DFT results

SG4 gives the (101) facet of Zr4CoPd [P4/mcc] (4.1 Å thick film) an electron work function of 3.46 eV.
r2SCAN gives a substitutional Se impurity at the P site (Se_P) (next to 4 In) in In2AlN2P [Pm] (on 1 of 4 sublattice sites) an energy of substitution of -0.05 eV.
r2SCAN predicts that a substitutional Te impurity at the Se site (Te_Se) (site 2 of 2) in SnSSe [R3m] (on 1 of 8 sublattice sites) has a calculated maximum gap around the Fermi energy of 0.432 eV and a calculated occupied-unoccupied gap of 0.432 eV. Measurements on SnSSe (alloy, P-3m1) find a band gap of 1.59 eV (nanostructure, diffuse reflectance).
r2SCAN gives a substitutional Be impurity at the Si site (Be_Si) in silica [P6322] (on 1 of 12 sublattice sites) (remark: doubtful: the cell's symmetry or starting geometry may have kept it from a lower structure) a maximum atom-resolved spin moment of 0.371 Bohr magnetons.